Calculated properties

BiRuO3 (R3c) was studied in PET-OMat-S (machine-learned potential), where its elastic modulus C44 equals 71.75 GPa, its Hill-averaged Poisson ratio equals 0.333, its polycrystalline longitudinal sound velocity equals 4.744 km s⁻¹, its transverse acoustic velocity v_T in polycrystalline form equals 2.371 km s⁻¹ and its elastic Debye temperature θ_D equals 342.6 K.
A sheet of Sb2OTe2 (-1.5% biaxial strain in its plane) was studied in PBE+D3(BJ), where its CBM effective mass equals 0.78 m_e.
A two-dimensional crystal of AlHO2 was studied in DFT-PBE, where its CBM depth below vacuum equals 2.23 eV.
Within HSE06@PBE, Ga2TeSe (R3m) is found to have a theoretical electronic band gap of 0.74 eV. In experiments on GaTe0.5Se0.5 (alloy, monoclinic, C2/m), the band gap is 1.8 eV (nanostructure, photoluminescence).
Within DFT-PBE, a two-dimensional crystal of SnHfS2Se2 (+0.5% uniaxial strain along the shortest lattice vector) is found to have an in-plane strain perpendicular to the loading direction of -0.142 %.
Within rSCAN, WLaKO4 (#107) is found to have a theoretical electronic band gap of 0.00 eV.
ordered Ge0.5Si2.5N4 (#6) (uniaxially strained by +1% along [010]) was studied in DFT-PBE, where its maximum distance from Ge to its first-shell neighbors equals 1.847 angstrom and its strain averaged over the two transverse directions equals -0.183 %.
Within WC, Zr2CrN3 (#139) is found to have a net magnetic moment μ of 0.44 μB/atom.
RuZrPb2O6 (#38) was studied in DFT-PBEsol, where its density of states within about 0.2 eV of the Fermi energy equals 0.350 states/eV per atom and its spin polarization around the Fermi energy equals 2.06 %.
Within rev-vdW-DF2, 3R-TaS2 (2 GPa) (remark: without LO-TO splitting) is found to have a top zone-centre optical mode of 400 1/cm. When TaS2 (2H, P63/mmc) at ambient pressure is measured, the highest zone-centre phonon is 400 cm⁻¹ (Raman spectroscopy).
Ge2InGaTe5 (#156) (biaxially strained by -1% in the (0001) plane) was studied in rev-vdW-DF2, where its theoretical electronic band gap equals 0.00 eV.
Within DFT-PBEsol, Sb10Te3 (#166) (biaxially strained by -1.5% in the (0001) plane) is found to have a cell volume per atom of 30.1 A^3/atom. As measured, unstrained Sb10Te3 (R-3m) has a volume of 30.84 Å³/atom (293 K, diffraction).
TiSSe (P63mc) was studied in optB88-vdW (remark: doubtful), where its density of states within about 0.2 eV of the Fermi energy equals 0.211 states/eV per atom.
A sheet of Sn2SSe (on the lattice of Ge2SSe) was studied in DFT-PBEsol, where its VBM depth below vacuum equals 4.21 eV.
ScCu2InO4 (P-3m1) (-1% biaxial strain in the (0001) plane) was studied in PET-OMAD-S+D3(BJ) (machine-learned potential), where its cell volume per atom equals 12.6 A^3/atom.
alpha-SnCN2H5I3 (Amm2) (+1.5% uniaxial strain along [010]) was studied in DFT-r2SCAN, where its cell volume per atom equals 21.6 A^3/atom. Experiment gives unstrained SnCN2H5I3 (Amm2) a volume of 21.13 Å³/atom (340 K, diffraction).
NbMo2WTe8 (#6) was studied in rSCAN (remark: doubtful: it includes the strain energy of another functional's geometry), where its formation enthalpy equals -0.27 eV/atom.
Within DFT-PBEsol, half-Heusler BiCoHf (#216) is found to have a Hill-averaged Poisson ratio of 0.275, a polycrystalline longitudinal sound velocity of 4.283 km s⁻¹, a transverse acoustic velocity v_T in polycrystalline form of 2.385 km s⁻¹ and an elastic Debye temperature θ_D of 296.0 K.
Ti6HfN7 (#139) was studied in PET-OMat-S (machine-learned potential), where its cell volume per atom equals 10.0 A^3/atom.
TiN was studied in MEAM (force field), where its shear modulus (VRH average) equals 192.5 GPa, its Hill-averaged Young's modulus equals 475.4 GPa, its elastic modulus C11 equals 616.4 GPa, its elastic modulus C12 equals 140.7 GPa and its elastic modulus C44 equals 167.0 GPa. When it is measured, the shear modulus is 176.2 GPa, the Young's modulus is 450 GPa (298 K), the C11 is 625 GPa (cubic), the C12 is 165 GPa (cubic) and the C44 is 163 GPa (cubic).
rutile GeO2 (P42/mnm) was studied in DFT (LDA), where its theoretical minimum vertical band gap equals 1.141 eV. Measurements on it find a band gap of 4.68 eV (rutile).
Within PBEsol+D3(BJ), ordered In0.25Ga0.25Al0.5N (#6) is found to have a theoretical minimum vertical band gap of 1.838 eV.
Within DFT-PBEsol, FeCoMnNi (Pmmm) (remark: not the ground state) is found to have a cell volume per atom of 10.4 A^3/atom.
La2CoO4 (Cmce) (started as Cmc21) was studied in DFT-PBEsol, where its net magnetic moment μ equals 0.23 μB/atom.
Within DFT-PBE, ordered Si0.5Sn0.5 (#15) (biaxially strained by +1% in the (001) plane) is found to have a strain energy of 1.638 meV/atom and an average of the two in-plane principal stresses (tension taken as positive) of 0.951 GPa.
Within PBE+D3(BJ), HfZr2Se6 (C2/m) (+1.6% uniaxial strain along [100]) is found to have a strain energy of 2.001 meV/atom and a tension-positive uniaxial stress of 1.676 GPa.
Within HSE06@PBE, HfSSe (#12) is found to have a theoretical minimum vertical band gap of 1.232 eV.
Mg2ZrSiO6 (Pmm2) was studied in MACE-MPA-0+D3(BJ) (machine-learned potential), where its minimum optical phonon frequency ω_min at the Γ point (imaginary modes negative) equals -128.3 1/cm.
Within BLYP, NiCo2Si6 (#139) (uniaxially strained by -2% along [100]) is found to have a theoretical electronic band gap of 0.00 eV.
Within r2SCAN+D3(BJ), ReZrS2Te2 (#187) (0.5 GPa) is found to have a volumetric change of -1.376 %.
Al5Cu (#123) was studied in DFT-PBE, where its ρλ figure of merit for c-axis transport equals 7.301 10⁻¹⁶ Ω m².
gamma-CuI (#216) (2 GPa) was studied in GW (G0W0@PBE), where its theoretical electronic band gap equals 1.83 eV. In experiments on CuI (sphalerite, F-43m) at ambient pressure, the band gap is 3.06 eV (298 K).